Computed values

| Compound | Space group | Theory | Remark | Result | measured |
|---|---|---|---|---|---|
| CoSc<sub>2</sub>O<sub>4</sub> | Fd-3m, #227 | r2SCAN+U | - | maximum atomic magnetic moment μ<sub>max</sub> 2.56 Bohr magnetons; magnetic polarization J 0.00 T; min(E<sub>non</sub>-FM) − E<sub>FM</sub> -3 meV per magnetic atom | - |
| MnRhBi3 | Cmmm | r2SCAN+rVV10 | - | maximum atomic magnetic moment μ<sub>max</sub> 4.21 Bohr magnetons; magnetic polarization J 0.00 T; Fermi-level spin polarization magnitude 0.00 %; min(E<sub>non</sub>-FM) − E<sub>FM</sub> -25 meV per magnetic atom | - |
| NiGeTeO6 | P312 | r2SCAN+U | - | maximum atomic magnetic moment μ<sub>max</sub> 1.76 Bohr magnetons; magnetic polarization J 0.00 T; min(E<sub>non</sub>-FM) − E<sub>FM</sub> -6 meV per magnetic atom | - |
| Sr<sub>16</sub>Ta<sub>7</sub>MoO<sub>24</sub>N<sub>7</sub>F | Pm, #6 | DFT-r2SCAN | - | maximum atomic magnetic moment μ<sub>max</sub> 1.31 Bohr magnetons; magnetic polarization J 0.00 T; min(E<sub>non</sub>-FM) − E<sub>FM</sub> -14 meV per magnetic atom | - |
| EuGe<sub>15</sub>SiTe<sub>31</sub> | P1, #1 | r2SCAN+rVV10 | the magnetic order is undecided | maximum atomic magnetic moment μ<sub>max</sub> 6.84 Bohr magnetons; magnetic polarization J 0.05 T; min(E<sub>non</sub>-FM) − E<sub>FM</sub> 0.0 meV per magnetic atom | - |
| UPt2Si2 | P4/nmm | DFT-r2SCAN | - | maximum atomic magnetic moment μ<sub>max</sub> 2.45 Bohr magnetons; magnetic polarization J 0.00 T; Fermi-level spin polarization magnitude 0.00 %; min(E<sub>non</sub>-FM) − E<sub>FM</sub> -83 meV per magnetic atom | ordered moment = 1.93 μB (for U, the component along c, beside a modulation of 0.72 μB, at 2.3 K, by neutron diffraction, on a single crystal) |
| Sr<sub>24</sub>YSi<sub>7</sub>O<sub>8</sub> | Pm, #6 | r2SCAN+rVV10 | the magnetic order is undecided | maximum atomic magnetic moment μ<sub>max</sub> 1.13 Bohr magnetons; magnetic polarization J 0.06 T; Fermi-level spin polarization magnitude 69 % | - |
| GaCrO3 | C2/m | DFT-HSE06 | - | maximum atomic magnetic moment μ<sub>max</sub> 2.45 Bohr magnetons; magnetic polarization J 0.00 T; min(E<sub>non</sub>-FM) − E<sub>FM</sub> -4 meV per magnetic atom | - |
| lithium iron(III) oxide | P6<sub>3</sub>mc, #186 | DFT-HSE06 | - | maximum atomic magnetic moment μ<sub>max</sub> 4.03 Bohr magnetons; magnetic polarization J 0.00 T; min(E<sub>non</sub>-FM) − E<sub>FM</sub> -2 meV per magnetic atom | LiFeO2 (tetragonal, I41/amd): ordered moment = 4.5 μB (for Fe, 77 K) |
| Sr<sub>8</sub>CuNiFe<sub>2</sub>Ge<sub>4</sub>O<sub>24</sub> | P4mm, #99 | DFT-r2SCAN | the magnetic order is undecided | maximum atomic magnetic moment μ<sub>max</sub> 2.72 Bohr magnetons; magnetic polarization J 0.00 T; Fermi-level spin polarization magnitude 0.00 %; min(E<sub>non</sub>-FM) − E<sub>FM</sub> -1 meV per magnetic atom | - |
| LiGdZn<sub>14</sub>Ge<sub>16</sub>As<sub>24</sub>P<sub>8</sub> | P1, #1 | DFT-r2SCAN | the magnetic order is undecided | maximum atomic magnetic moment μ<sub>max</sub> 6.99 Bohr magnetons; magnetic polarization J 0.06 T; min(E<sub>non</sub>-FM) − E<sub>FM</sub> 0.0 meV per magnetic atom | - |
| ZrV<sub>2</sub>N<sub>3</sub> | Immm, #71 | DFT-r2SCAN | - | maximum atomic magnetic moment μ<sub>max</sub> 1.48 Bohr magnetons; magnetic polarization J 0.00 T; Fermi-level spin polarization magnitude 0.00 %; min(E<sub>non</sub>-FM) − E<sub>FM</sub> -220 meV per magnetic atom | - |
| Al<sub>2</sub>VTe<sub>4</sub> | P-3m1, #164 | r2SCAN+rVV10 | - | maximum atomic magnetic moment μ<sub>max</sub> 2.56 Bohr magnetons; magnetic polarization J 0.00 T; min(E<sub>non</sub>-FM) − E<sub>FM</sub> -6 meV per magnetic atom | - |
| Ba<sub>16</sub>PtW<sub>7</sub>O<sub>40</sub> | Cm, #8 | DFT-HSE06 | the magnetic order is undecided | maximum atomic magnetic moment μ<sub>max</sub> 0.62 Bohr magnetons; magnetic polarization J 0.02 T | - |
| LiRuO<sub>2</sub> | C2/m, #12 | DFT-r2SCAN | - | maximum atomic magnetic moment μ<sub>max</sub> 0.64 Bohr magnetons; magnetic polarization J 0.00 T; min(E<sub>non</sub>-FM) − E<sub>FM</sub> -1 meV per magnetic atom | - |
| MnHf<sub>2</sub>N<sub>4</sub> | Fd-3m, #227 | DFT-r2SCAN | - | maximum atomic magnetic moment μ<sub>max</sub> 2.78 Bohr magnetons; magnetic polarization J 0.41 T; Fermi-level spin polarization magnitude 100 %; min(E<sub>non</sub>-FM) − E<sub>FM</sub> 28 meV per magnetic atom | - |
| Y<sub>6</sub>VO<sub>12</sub> | R-3, #148 | DFT-r2SCAN | - | maximum atomic magnetic moment μ<sub>max</sub> 0.16 Bohr magnetons; magnetic polarization J 0.05 T; Fermi-level spin polarization magnitude 100 %; min(E<sub>non</sub>-FM) − E<sub>FM</sub> 13 meV per magnetic atom | - |
| CuNi40IrTe32 | Pm | DFT-r2SCAN | - | maximum atomic magnetic moment μ<sub>max</sub> 0.52 Bohr magnetons; magnetic polarization J 0.00 T; Fermi-level spin polarization magnitude 3 %; min(E<sub>non</sub>-FM) − E<sub>FM</sub> -5 meV per magnetic atom | - |
| Lu3Pd2 | I4/mmm | r2SCAN+rVV10 | - | maximum atomic magnetic moment μ<sub>max</sub> 0.20 Bohr magnetons; magnetic polarization J 0.00 T; Fermi-level spin polarization magnitude 0.00 % | - |
| Cs<sub>3</sub>Ni<sub>2</sub>Se<sub>4</sub> | P-1, #2 | DFT-r2SCAN | the magnetic order is undecided | maximum atomic magnetic moment μ<sub>max</sub> 0.45 Bohr magnetons; magnetic polarization J 0.00 T; min(E<sub>non</sub>-FM) − E<sub>FM</sub> -0.3 meV per magnetic atom | - |
| MnIr<sub>4</sub> | P2<sub>1</sub>/c, #14 | DFT-r2SCAN | - | maximum atomic magnetic moment μ<sub>max</sub> 3.57 Bohr magnetons; magnetic polarization J 0.00 T; Fermi-level spin polarization magnitude 0.00 %; min(E<sub>non</sub>-FM) − E<sub>FM</sub> -81 meV per magnetic atom | - |
| Fe<sub>3</sub>NiAl<sub>4</sub> | P4/mmm, #123 | DFT-r2SCAN | - | maximum atomic magnetic moment μ<sub>max</sub> 2.32 Bohr magnetons | - |
| strontium nickel niobate | P-3c1, #165 | DFT-r2SCAN | - | maximum atomic magnetic moment μ<sub>max</sub> 1.66 Bohr magnetons; magnetic polarization J 0.00 T; min(E<sub>non</sub>-FM) − E<sub>FM</sub> -3 meV per magnetic atom | - |
| PbCu4Au3O12 | Cmmm | DFT-r2SCAN | - | maximum atomic magnetic moment μ<sub>max</sub> 0.81 Bohr magnetons; magnetic polarization J 0.00 T; Fermi-level spin polarization magnitude 0.00 %; min(E<sub>non</sub>-FM) − E<sub>FM</sub> -22 meV per magnetic atom | - |